formula  symmetry  case  method  remark  result  measured
titanium nickel germanide TiNi₆Ge  P4/mmm  neutral V_Ni center (next to 4 Ge and 8 Ni), 32-atom supercell  r²SCAN  -  density of states within about 0.4 eV of the Fermi level 0.556 states/eV per atom  -
barium vanadium fluoride BaVF₆  R3̄  (112̄0) face, t_film = 3.7 Å  PET-OMat-S+D3(BJ) (machine-learned potential)  -  surface energy 0.35 J/m2  -
lanthanum rhodium boride La₂Rh₅B₄  Fmmm  -  r²SCAN  -  lattice constant a 5.519 Å; lattice constant b 10.06 Å; lattice constant c 11.30 Å; density 8.847 g/cm³; mean distance to the nearest neighbour 2.315 Å; mean distance from La to its 21 nearest neighbours 3.253 Å  a = 5.515, b = 9.964, c = 11.343 Å (on the paper's own axes)
magnesium hafnium titanium oxide Mg₂HfTi₃O₁₀  Cm  -  HSE06+BSE  -  binding energy of the lowest direct exciton 0.763 eV; energy of the lowest bright exciton 4.035 eV; refractive index at 589 nm with excitons 2.218  -
ScPtCu  I4mm  (100) surface, 5.0 Å film  MVS  -  work function 3.70 eV  -
intermetallic CaCuBi  P6₃mc  (101̄0) face, t_film = 4.0 Å  r²SCAN  -  surface energy 0.77 J/m2  -
Na₃Sr₃Sb₂Bi  P6̄2m  (101̄0) face, t_film = 7.1 Å  r²SCAN+D4  -  ionization energy 3.06 eV  -
zirconium tantalum tin selenide Zr₂TaSnSe₈  Pm  sheet, thickness of 2 layers  rev-vdW-DF2  -  work function 5.48 eV  -
stannite Cu2HgSnSe4  I-42m  Zr substituting for Cu, 10% Zr  PBEsol  -  computed gap between filled and empty levels 0.000 eV  -
intermetallic VPt₄Pd₂  C2/m  (100) face, t_film = 8.6 Å  PBEsol  -  density of states within about 0.2 eV of the Fermi level 1.163 states/eV per atom  -
intermetallic RhGa₄Al  I4/mcm  Fe_Al center, doped with 25% iron  PBEsol  -  density of states within about 0.4 eV of the Fermi level 0.431 states/eV per atom; spin polarisation near the Fermi level -10.60 %; net spin moment of the cell 2.408 μB; largest spin moment on one atom 2.308 μB  -
Zn₂GeSiN₄  I4̄2m  neutral V_Si center, 40-atom supercell  WC  doubtful  computed widest gap near the Fermi level 1.451 eV  -
titanium tungsten platinum silicide TiWPt₂Si₄  P4/mmm  Ta_Ti center, site fraction 1/4  HISS  -  density of states within about 0.4 eV of the Fermi level 0.316 states/eV per atom  -
L12 Co₃Ta  Pm3̄m  (311) face, t_film = 4.3 Å  r²SCAN  -  density of states within about 0.2 eV of the Fermi level 0.884 states/eV per atom; spin polarisation near the Fermi level -50.09 %; largest spin moment on one atom 1.641 μB  -
beryllium cadmium telluride BeCd₄Te₅  Imm2  (100) face, t_film = 4.4 Å  HSE06  -  computed smallest direct gap 2.945 eV  -
Zn₄AsP₇  P1  -  r²SCAN  -  volume 20.0 Å³/atom  -